compound  space group  system  theory  remark  result  observed
CdPb₄S₅  I4/mmm  lattice fixed to that of CdPb₄Se₅  HSEsol  -  calculated smallest valence-to-conduction band gap at the same k-point 1.659 eV; hole effective mass m_h* harmonically averaged over directions 0.289 m0  -
C₁₆H₁₂N₈S₂  P1̄  -  rVV10  -  calculated smallest valence-to-conduction band gap at the same k-point 1.887 eV  -
LaYTa₂O₈  P2  [010]–[001] shear strain: +1.2%  r²SCAN  -  calculated smallest valence-to-conduction band gap at the same k-point 4.691 eV  -
Pb₂HgO₂Cl₂  C2/m  -  DSH  -  calculated smallest valence-to-conduction band gap at the same k-point 3.925 eV; median optical transition energy E_med 8.052 eV  -
Ba₂TlNbO₆  C2/m  -  HSE  -  calculated smallest valence-to-conduction band gap at the same k-point 3.870 eV; relative energy vs. the I4/m polymorph 0.030 meV/atom  -
BAl3P4  Amm2  -  GW (G0W0 from HSE06)  -  calculated smallest valence-to-conduction band gap at the same k-point 2.108 eV  -
BaYAgTe₃  Cmcm  -  AM05  -  calculated smallest valence-to-conduction band gap at the same k-point 0.937 eV  -
PbAt₂  R3̄m  -  HSE  -  calculated smallest valence-to-conduction band gap at the same k-point 2.068 eV  -
Ba₂Pd₆GaAs  R3̄m  -  HSE  doubtful  calculated smallest valence-to-conduction band gap at the same k-point 0.221 eV  -
ordered HfSe₁.₂₅S₀.₇₅  Pm  -  vdW-DF2  -  calculated smallest valence-to-conduction band gap at the same k-point 0.851 eV  -
BaYAlO₄  I4mm  -  SCAN+rVV10  -  calculated smallest valence-to-conduction band gap at the same k-point 3.745 eV  -
CdGa₄As₄Se  Cm  -  HSE  -  calculated smallest valence-to-conduction band gap at the same k-point 1.135 eV; hole effective mass m_h* harmonically averaged over directions 0.150 m0  -
BaAl2O4  P6322  +2.4% uniaxial strain along [0001], other dimensions held  HSE  -  calculated smallest valence-to-conduction band gap at the same k-point 5.707 eV; energy difference ΔE with respect to the unstrained lattice 5.499 meV/atom; axial stress under uniaxial loading (tensile positive) 5.074 GPa  unstrained BaAl2O4 (P63): band gap = 5.8 eV (approximate)
Na₂SrSnSe₄  I4̄2m  -  evGW@r2SCAN  -  calculated smallest valence-to-conduction band gap at the same k-point 3.967 eV  -
KTlO  C2/m  +1.6% [100] uniaxial strain, lateral dimensions fixed  HSE12s  -  calculated smallest valence-to-conduction band gap at the same k-point 2.555 eV  -
ordered LiTaSe₀.₅Te₁.₅  P3m1  at 4 GPa  WC  -  calculated smallest valence-to-conduction band gap at the same k-point 0.960 eV  -
Ga₂BN₃  Imm2  -  GW (G0W0 from HSE06)  -  calculated smallest valence-to-conduction band gap at the same k-point 4.623 eV  -
Y3Ta2N5O2  I4/mmm  at 15 GPa  DFT-LDA  -  calculated smallest valence-to-conduction band gap at the same k-point 0.204 eV  -
Zn₂LaBiO₆  R3̄  [112̄0]–[11̄00] shear strain: +3.6%  evGW@r2SCAN  -  calculated smallest valence-to-conduction band gap at the same k-point 4.457 eV  -
SrGe2Te3  P-3m1  -  HSE12  -  calculated smallest valence-to-conduction band gap at the same k-point 1.746 eV; hole effective mass m_h* harmonically averaged over directions 0.499 m0; shear modulus (VRH average) 32.69 GPa; Hill Young's modulus E_H 79.27 GPa; elastic stiffness constant C11 85.04 GPa; elastic stiffness constant C12 16.60 GPa  -
ordered Cd₀.₆Hg₀.₄S  Imm2  +0.75% equibiaxial strain in (001)  DFT-LDA  -  calculated smallest valence-to-conduction band gap at the same k-point 0.283 eV  -
BaS  P6₃/mmc  -  r²SCAN  -  calculated smallest valence-to-conduction band gap at the same k-point 2.575 eV  BaS (NaCl structure, Fm-3m): smallest direct gap = 3.94 eV (2 K, at X)
Ca2Ga2O5  Ima2  -2% biaxial strain in the (001) plane  GW (G0W0 from HSE06)  -  calculated smallest valence-to-conduction band gap at the same k-point 5.183 eV  -
Cd₄Zn₂S₃Te₃  Cm  -  evGW0@r2SCAN  -  calculated smallest valence-to-conduction band gap at the same k-point 1.244 eV  -
YbSbO4  I41/amd  -  HSE  4f levels left out  calculated smallest valence-to-conduction band gap at the same k-point 4.262 eV; shear modulus (VRH average) 54.46 GPa; Hill Young's modulus E_H 145.1 GPa; elastic stiffness constant C11 241.6 GPa; elastic stiffness constant C12 65.07 GPa; elastic stiffness constant C13 98.92 GPa  -
Nb₂CoIrSi₂  P4̄m2  -  HSE  -  calculated smallest valence-to-conduction band gap at the same k-point 1.327 eV  -
LiBi₄Ta₃O₁₄  C2/c  -  CAM-B3LYP  -  calculated smallest valence-to-conduction band gap at the same k-point 7.407 eV  band gap = 3.5 eV (UV-visible spectra)
ZrSn3O8  Cm  -  HSE  -  calculated smallest valence-to-conduction band gap at the same k-point 3.828 eV  -
CdZrN₂  I4₁/amd  -  HSE  -  calculated smallest valence-to-conduction band gap at the same k-point 2.693 eV  -
BeMg₃S₄  P4̄3m  -  HSEsol  -  calculated smallest valence-to-conduction band gap at the same k-point 4.550 eV; hole effective mass m_h* harmonically averaged over directions 0.699 m0  -
ordered CdS₀.₂Se₀.₂Te₀.₆  R3m  +3% equibiaxial strain in (0001)  r²SCAN  -  calculated smallest valence-to-conduction band gap at the same k-point 0.682 eV  -
C₅H₆N₂O₄  P1̄  +1% equibiaxial strain in (010)  DFT-LDA  -  calculated smallest valence-to-conduction band gap at the same k-point 3.154 eV  -